DFT results

| compound | symmetry | system | measured | functional | result |
|---|---|---|---|---|---|
| triclinic Hg2Li2GeTe5 | P1 | - | - | r2SCAN with spin-orbit coupling | spin-orbit split-off energy ΔSO (r2SCAN) 0.766 eV; valence-band-edge spin splitting calculated with r²SCAN 7 meV; r2SCAN Rashba coefficient αR at the valence band maximum 0.38 eV Å; r²SCAN VB-edge uniaxial spin fraction 93 %; r²SCAN-calculated overall uniaxial share of spin polarisation at the valence band edge 77 % |
| trigonal Sn2CrTlSe6 | P-31m | - | - | r2SCAN+rVV10 | maximum atomic magnetic moment μ_max 2.87 μ_B; magnetic polarization J 0.00 T; lowest energy among non-FM spin configurations, referenced to FM -31 meV per magnetic atom |
| LuI3 | R-3 | - | band gap 4.2 eV, density 5.68 g/cm³ | HSE06+D3 | computed minimum direct band gap 4.03 eV; D_calc 6.00 g/cm³; formation energy with respect to competing phases -305 meV/atom |
| monoclinic NbLiI2Cl6 | P2/m | - | - | r2SCAN | electronic part of the relative permittivity (εel) 4.01 |
| tetragonal MgClF | P4/nmm | - | - | r2SCAN | low-frequency dielectric constant 26.7 |
| orthorhombic NbRb3Te4 | Pnma | - | - | r2SCAN+rVV10 | E_f -0.99 eV per atom |
| cubic Rh2LiP | Fm-3m | temperature: 1600 | - | PET-MAD, by classical dynamics at 300 K | coefficient of linear thermal expansion (CLTE) at 300 K from MD simulations using a universal machine-learning potential 16.5 ppm/K |
| trigonal SiPCl | P-3m1 | - | - | HSE06 | computed minimum direct band gap 3.38 eV |
| cubic Sn4Po3Te | Pm-3m | - | - | r2SCAN | average volume per atom 34.0 Å^3/atom |
| trigonal ZnGe2S3 | P3m1 | - | - | r2SCAN+rVV10 | computed energy band gap 0.93 eV |
| tetragonal NiCaGeH | P4/nmm | wavelength: 633, thickness: 10 | - | PBEsol, from the optical spectrum | intraband plasma frequency 4.38 eV |
| AgAlS2 | R-3m | - | - | r2SCAN+rVV10 | rigidity modulus 21.2 GPa; elastic modulus (E) 58.4 GPa |
| orthorhombic BiLiO2 | Pnma | - | BiLiO2 (Ibam): volume 14.51 Å³/atom (diffraction) | r2SCAN+D4 | average volume per atom 14.0 Å^3/atom |
| rhombohedral Ti2MgCaO6 | R3 | - | - | r2SCAN | electronic part of the relative permittivity (εel) 4.87; frequency of the lowest-lying optic mode at the zone centre 190 cm⁻¹; highest phonon frequency at Γ with the non-analytical term correction 825 cm⁻¹; lowest polar phonon frequency 190 cm⁻¹; static birefringence 0.80 |
| orthorhombic RuNa2ONCl5 | Pmn2_1 | - | - | r2SCAN+rVV10 | E_f -1.26 eV per atom |
| cubic PtMoCa | F-43m | wavelength: 633, thickness: 10 | - | PBE, from the optical spectrum | intraband plasma frequency 3.06 eV |